RaAuO₂ in P4/mmm was studied in r2SCAN+rVV10, where its formation energy equals -1.51 eV per atom. Ti₃Si in P6₃/mmc was studied in r2SCAN, where its formation energy equals -0.48 eV per atom. Mg₃Rh₅ in Im3̄m was studied in r2SCAN, where its formation energy equals -0.30 eV per atom. NH₄NaI₂ in P4̄2m was studied in r2SCAN+rVV10, where its formation energy equals -0.69 eV per atom. La₄Pt₂Au in I4̄2d was studied in r2SCAN, where its formation energy equals -0.98 eV per atom. Rb₃YF₆ in R3̄ was studied in r2SCAN, where its formation energy equals -3.55 eV per atom. Within HSE06, Sr₃PbS₄ in Pmmm is found to have a formation energy of -1.89 eV per atom. As measured, NaTaO3 (orthorhombic perovskite, Pnma) has a formation enthalpy of -1378 kJ/mol, or -2.856 eV/atom (powder, 298 K, oxide melt solution calorimetry with thermochemical cycle). Within r2SCAN, cubic perovskite NaTaO₃ is found to have a formation energy of -2.88 eV per atom. Within PBEsol, BaGaO(BO₃) in P3 is found to have a formation energy of -2.46 eV per atom. Within r2SCAN, Mg₅CuAg₃ in P3̄1m is found to have a formation energy of -0.14 eV per atom. SbTeCl in P3m1 was studied in r2SCAN+rVV10, where its formation energy equals -0.56 eV per atom. Within r2SCAN+rVV10, Li₂BiI₂ in P3̄m1 is found to have a formation energy of -1.04 eV per atom. NdTiNbO₆ in P2₁/c was studied in r2SCAN, where its formation energy equals -3.38 eV per atom. Experimentally, Li2WO4 (R-3) has a formation enthalpy of -1603 kJ/mol. Within r2SCAN, Li₂WO₄(IV) is found to have a formation energy of -2.42 eV per atom. Experiment gives InTe (I4/mcm) a formation enthalpy of -17.2 kcal/mol (298 K). rock-salt InTe was studied in r2SCAN+rVV10, where its formation energy equals -0.39 eV per atom. CsYCdSe₃ in Cmcm was studied in r2SCAN+rVV10, where its formation energy equals -1.61 eV per atom. UBC in Cmcm was studied in r2SCAN, where its formation energy equals -0.52 eV per atom. Within r2SCAN, Na2CuH4 in I4/mmm is found to have a formation energy of -0.10 eV per atom. Sc₂Ru₆C in Fm3̄m was studied in r2SCAN+rVV10, where its formation energy equals -0.20 eV per atom. PdAgPb₄ in I422 was studied in r2SCAN, where its formation energy equals -0.09 eV per atom. Li2MoO3(TeO3) in R3 was studied in r2SCAN, where its formation energy equals -1.88 eV per atom. Within rev-vdW-DF2, AlI₄ in P2₁ is found to have a formation energy of -0.47 eV per atom. Within HSE06, Ba3SiO in P63/m is found to have a formation energy of -1.24 eV per atom. Within LDA, LiLa₃Bi₅ in P6₃/mcm is found to have a formation energy of -0.81 eV per atom. NaCaSbTe3 in R3c was studied in r2SCAN, where its formation energy equals -0.95 eV per atom. Tl3(HPO3)(OH) in R3 was studied in r2SCAN+rVV10, where its formation energy equals -1.26 eV per atom. TcRu₂RhB₆ in P6̄m2 was studied in r2SCAN, where its formation energy equals -0.38 eV per atom. SrCu₃Si in P4/nmm was studied in r2SCAN, where its formation energy equals -0.20 eV per atom. As measured, Al2O3 (phase not stated) has a formation enthalpy of -1676 kJ/mol (298.15 K). Within r2SCAN+rVV10, post-perovskite Al₂O₃ is found to have a formation energy of -3.08 eV per atom. When MoO3 (Pnma) is measured, the formation enthalpy is -180 kcal/mol, or -1.95 eV/atom. Within r2SCAN+D4, α-MoO₃ in Pnma is found to have a formation energy of -2.07 eV per atom. Within PBE, (H₃O)PbI₃ in R3 is found to have a formation energy of -0.65 eV per atom. Within LDA, HgTaS2 in P-6m2 is found to have a formation energy of -0.86 eV per atom.